First-principles data

rev-vdW-DF2 gives ordered W0.5Mo0.5O3 [P2_1/m] (+3% biaxial strain in the (001) plane) a cell length a of 3.956 Å, a unit-cell edge length b of 3.850 Å, a c of 13.62 Å, a mass density of 6.020 g/cc, a mean nearest-neighbour distance of 1.794 Å and a d_min(O–first shell) of 1.686 Å.
PBE gives Ni3Cu3Sn2 [R-3m] a cell length a of 4.248 Å, a c of 21.08 Å, a mass density of 9.133 g/cc and a mean nearest-neighbour distance of 2.588 Å.
PBEsol gives manganese iron silicide (Mn3FeSi4) [R3] a cell length a of 6.306 Å, a c of 7.691 Å, a mass density of 6.264 g/cc, a mean nearest-neighbour distance of 2.257 Å, a d_min(Si–first shell) of 2.244 Å and a longest Si–X distance (X = first-shell neighbor) of 2.772 Å.
PBE+U predicts that TlV3O2F6 [P21/c] has a cell length a of 5.845 Å, a unit-cell edge length b of 5.177 Å, a c of 10.83 Å and a lattice angle β of the conventional cell of 98.80 °.
PBEsol gives intermetallic AgCu5Sn2 [Pm] (+2% biaxial strain in the (010) plane) a cell length a of 4.967 Å, a unit-cell edge length b of 4.255 Å, a c of 5.644 Å, a mass density of 9.232 g/cc, a mean nearest-neighbour distance of 2.640 Å and a d_min(Ag–first shell) of 2.677 Å.
PBEsol gives CuInSe2 (copper indium diselenide) [P3m1] (-1% biaxial strain in the (0001) plane) a cell length a of 4.027 Å, a c of 6.769 Å, a mass density of 5.874 g/cc, a mean nearest-neighbour distance of 2.440 Å, a d_min(Se–first shell) of 2.371 Å and a longest Se–X distance (X = first-shell neighbor) of 2.657 Å. In the lab, unstrained CuInSe2 (chalcopyrite, I-42d) shows a density of 5.77 g/cm³.
PBE predicts that a 2D sheet of CuTe (copper monotelluride) has a cell length a of 3.247 Å, a unit-cell edge length b of 4.053 Å, a mean nearest-neighbour distance of 2.611 Å and a thickness between the outermost atoms of 3.841 Å.
PBE+D3(BJ) predicts that ordered In0.75Ga0.25Te0.25Se0.75 [P3m1] (+1.2% biaxial strain in the (0001) plane) has a cell length a of 4.077 Å, a c of 33.15 Å, a mass density of 5.418 g/cc, a mean nearest-neighbour distance of 2.662 Å, a d_min(Te–first shell) of 2.799 Å and a longest Te–X distance (X = first-shell neighbor) of 2.801 Å.
PBEsol predicts that ordered CdS0.5Se0.5 [P3m1] has a cell length a of 4.215 Å, a c of 6.884 Å, a mass density of 5.265 g/cc and a mean nearest-neighbour distance of 2.555 Å.
PBE predicts that Si2N2O (disilicon dinitride oxide) [Cmc2_1] (-1% uniaxial strain along [100]) has a cell length a of 8.876 Å, a unit-cell edge length b of 5.565 Å, a c of 4.902 Å, a mass density of 2.748 g/cc, a mean nearest-neighbour distance of 1.674 Å and a d_min(Si–first shell) of 1.635 Å. As measured, Si2N2O (Cmc21) has a = 8.872, b = 5.492, c = 4.849 Å (diffraction, on the paper's own axes). As measured, unstrained Si2N2O (sinoite, Cmc21) has a density of 2.84 g/cm³ (calculated density).
PBEsol predicts that Cu2S (copper(I) sulfide) [I4_1/amd] (+2.25% biaxial strain in the (001) plane) has a cell length a of 7.009 Å, a c of 3.681 Å, a mass density of 5.846 g/cc, a mean nearest-neighbour distance of 2.231 Å, a d_min(S–first shell) of 2.231 Å and a longest S–X distance (X = first-shell neighbor) of 2.231 Å. Measurements on unstrained Cu2S (chalcocite, P21/c) find a density of 5.8 g/cm³ (specific gravity).
r²SCAN predicts that ScAl2BN4 [P3m1] has a cell length a of 3.087 Å, a c of 9.990 Å, a mass density of 3.338 g/cc and a mean nearest-neighbour distance of 1.789 Å.